Simulation summary

formula & symmetry & case & functional & remark & result & experiment \\
\hline
SnC & R3m & - & r²SCAN & - & ΔEf 0.70 eV/atom & - \\
RuScC₂ & P4/nmm & - & HSE06 & - & lowest zone-center optical phonon frequency (negative if imaginary) 89.03 cm-1 & - \\
Ir₃UB₂ & P6/mmm & +1.5% uniaxial strain along [0001], other dimensions held & PBEsol & without LO-TO splitting & highest Γ-point phonon frequency 643 cm-1 & - \\
TiHfS₂Se₂ & Cm & - & r²SCAN+rVV10 & - & incompressibility 38 GPa & - \\
TaLaMg₂O₆ & R3̄ & +3% uniaxial strain along [11-20] & AM05 & doubtful & hole effective mass (harmonic mean over directions) 2.563 m0 & - \\
V₂NiMnO₇ & C2 & -3% uniaxial strain along [001] & r²SCAN+rVV10 & not the ground state & magnetic moment per atom 0.64 μ_B/atom & - \\
PbS₃ & P2₁/m & at 3 GPa & rev-vdW-DF2 & - & cell volume per atom 22.6 Å³/atom & - \\
PtHfGe & Pnma & - & r²SCAN & - & cell volume per atom 16.7 Å³/atom & - \\
Ca₂CdSbBi & Cmc2₁ & - & HSE06 & - & theoretical Eg (direct) 0.651 eV & - \\
ZrSrTeO₆ & P312 & - & LDA & - & hole effective mass (harmonic mean over directions) 4.998 m0 & - \\
Ti3NiS6 & R-3 & -0.8% biaxial strain in the (0001) plane & PET-MAD-S 1.6 (machine-learned potential) & - & cell volume per atom 16.7 Å³/atom & unstrained Ti3NiS6 (R-3): volume 16.95 Å³/atom (diffraction) \\
CdCl2-type CoCl₂ & R3̄m & - & LDA & - & theoretical electronic band gap 0.00 eV & optical gap 3.35 eV (single crystal, charge-transfer absorption edge) \\
Pb₂Zn₂Ba₃Ge₂ & Cm & - & MACE-MPA-0 (machine-learned potential) & - & ΔEf -0.43 eV/atom & - \\
NiInLi₂F₈ & Cmmm & - & PET-OMat-S (machine-learned potential) & - & cell volume per atom 11.7 Å³/atom & - \\
La₂PAs & Fd3̄m & - & PET-OMat-S (machine-learned potential) & - & cell volume per atom 28.7 Å³/atom & - \\
Cd5Be2STe6 & Cm & - & PBEsol & - & cell volume per atom 28.9 Å³/atom & - \\
Ni₄Co₄N & I4/mmm & +1.2% uniaxial strain along [001] & r²SCAN & - & magnetic moment per atom 1.04 μ_B/atom & - \\
TiCoGe & P-62m & +1.6% uniaxial strain along [0001] & LDA & - & magnetic moment per atom 0.00 μ_B/atom & - \\
Hf₄S₄Se₃Te & P3m1 & - & LDA & - & ΔEf -1.45 eV/atom & - \\
AuSr₂P & R3m & - & PET-OMat-S (machine-learned potential) & - & Voigt–Reuss–Hill shear modulus 14.64 GPa; aggregate Young's modulus Y (VRH) 37.23 GPa; C11 51.25 GPa; C12 20.52 GPa; C13 14.06 GPa; C33 45.63 GPa & - \\
SnZrMg₂O₆ & R3 & - & TPSS & doubtful & hole effective mass (harmonic mean over directions) 2.863 m0 & - \\
C₃₀H₂₀ & P1̄ & - & rVV10 & doubtful & electron effective mass m* 4.98 m0 & - \\
Nb2V2Pt & Pm & Pm order with 55% unlike pairs & AM05 & doubtful: it includes the strain energy of another functional's geometry & ΔEf -0.15 eV/atom & - \\
Ga₂In₄P₅As & P3m1 & +4.5% uniaxial strain along [1-100] & HSE06 & - & mean ε_trans -1.128 % & - \\
YNi2B2 & Fddd & - & PBEsol+DMFT & - & highest long-lived on-site d-electron moment in the paramagnetic (PM) phase 0.027 μ_B; largest instantaneous d-shell moment m_inst 1.067 μ_B; quasiparticle mass enhancement 1.098 & - \\
3R-WS₂ & - & +1.5% shear strain between [1-100] and [11-20] & rev-vdW-DF2 & - & theoretical electronic band gap 0.97 eV & unstrained WS2 (3R, R3m): optical gap 2.07 eV \\
AuFr₄Br₃ & Cmmm & - & PBEsol & - & hole effective mass (harmonic mean over directions) 1.204 m0; Voigt–Reuss–Hill shear modulus 5.21 GPa; aggregate Young's modulus Y (VRH) 13.62 GPa; median of the optical transition energies 7.590 eV; νH 0.307 & - \\
rock-salt KBr & Fm3̄m & +3% uniaxial strain along [111] & PBEsol+D3(BJ) & - & theoretical Eg (direct) 4.270 eV & unstrained KBr (Fm-3m): band gap 7.4 eV \\
Ni₅CoO₈ & F4̄3m & +2% biaxial strain in the (111) plane, other dimensions held & r²SCAN & doubtful: the cells may be in different spin or electronic states, so their differences needn't come from the stated change & average DOS within approximately ±0.4 eV of the Fermi level 0.772 states/eV per atom; spin polarization near EF 30.14 %; maximum site-projected spin moment 2.364 μ_B & - \\
Sr₂GeO₂Se₂ & C2/m & - & MACE-MPA-0 (machine-learned potential) & - & ΔEf -1.86 eV/atom & - \\
Co₂CrTe₄ & C2/m & on the lattice of CrRh2Te4 & v2-sregTM & - & magnetic moment per atom 0.60 μ_B/atom & - \\
C₂H₄N₂S₂ & P2₁/c & - & rVV10 & without LO-TO splitting & highest Γ-point phonon frequency 3108 cm-1 & - \\